Formula	Symmetry	System	Theory	Mean atomic volume [Å³/atom]	expt.
SnSiO4	#164	-	rigid-ion Morse (force field)	22.3	-
NaIF2	R-3m	-	PBE+D3(BJ)	22.1	-
TlAlO2	Fd-3m	-	DFT-PBEsol	16.0	TlAlO2 (R-3m): volume 14.90 Å³/atom (diffraction)
Cd2SSe	#115	+1.5% biaxial strain parallel to (001)	DFT-r2SCAN	27.4	-